formula, space group, system, method, remark, result, experimental value
Ag₂AlGaTe₄, "Pc, monoclinic", -, PET-OMat-S (machine-learned potential), -, volume 32.0 Å³/atom, -
ZrSn₃Se₈, "P2/m, monoclinic", "nanosheet, layer count 2", HSE06+D3, -, calculated band gap 0.79 eV, -
Ba₂SrAg₂, "P4/mbm, tetragonal", "neutral Sr antisite on the Ba site, simulation box of 30 atoms", r2SCAN meta-GGA, -, density of states within about 0.4 eV of the Fermi level 0.754 states/eV per atom, -
Nb₃Ru₇Ir₂, "P4̄m2, tetragonal", "neutral missing Ir atom, supercell size: 48 atoms, reference: pure elements", HSE06 hybrid DFT, doubtful: it includes the strain energy of another functional's geometry, formation energy 3.62 eV, -
ordered Ga₀.₇₅Al₀.₂₅Sb, "P4̄m2, tetragonal", "Cd substituting for Ga (site 1 of 2), on 1 of 12 sublattice sites", HSE06 hybrid DFT, -, calculated widest gap near the Fermi level 0.785 eV; calculated gap between filled and empty levels 0.000 eV, -
FePd₂Ni₆(001) surface, "C2/m, monoclinic", 10.8 Å thick, HSE06 hybrid DFT, "doubtful: the run may have ended in a false, metastable or unconverged electronic or spin state", work function 4.21 eV, -
MgV2O4, I41/amd, "Bi substituting for V, 1 in 8", BEEF-vdW, -, density of states within about 0.4 eV of the Fermi level 0.584 states/eV per atom; spin polarisation near the Fermi level 9.88 %; net spin moment of the cell 1.945 μB; largest spin moment on one atom 1.718 μB, -
ScPb₂BiO₆, "P2₁/c, monoclinic", "Ge substituting for Bi, on 1 of 4 sublattice sites", HSE06 hybrid DFT, -, calculated widest gap near the Fermi level 2.081 eV; calculated gap between filled and empty levels 0.000 eV, -
Rb3K2CuP2, R-3m, -, HISS, doubtful, hole mass (harmonic mean over directions) 1.549 m_e, -
Cu4MnSe4, I-42m, "(001) surface, 11.1 Å film", r2SCAN meta-GGA, -, magnetic moment 0.34 μB/atom, -
KBiSeTe(112̄0) surface, "R3m, rhombohedral", 4.4 Å thick, PET-OMAD-S (machine-learned potential), -, surface energy 0.23 J/m2, -
V₁₃Pd₃, "Amm2, orthorhombic", "neutral missing vanadium atom (site 1 of 7), simulation box of 32 atoms", r2SCAN+SOC, -, density of states within about 0.4 eV of the Fermi level 1.070 states/eV per atom, -
ordered Mg₀.₂₅Cd₀.₇₅Te, "Amm2, orthorhombic", "Cu substituting for Cd (site 1 of 2), on 1 of 12 sublattice sites", DFT-LDA, doubtful: it includes the strain energy of another functional's geometry, substitution energy 1.25 eV, -
FePt₃Ga(001) surface, "C2/c, monoclinic", 4.4 Å thick, HSE06 hybrid DFT, -, density of states within about 0.2 eV of the Fermi level 0.274 states/eV per atom; spin polarisation near the Fermi level -7.30 %; largest spin moment on one atom 3.751 μB, -
UPS(100) surface, "P4/nmm, tetragonal", 11.1 Å thick, LDA+SOC, -, calculated band gap 0.00 eV, "bulk UPS (P4/nmm): band gap 0 eV (metallic, no gap)"
Sr₂BiF₂(101) surface, "I4/mmm, tetragonal", 15.5 Å thick, DFT (PBEsol), -, surface energy 0.63 J/m2, -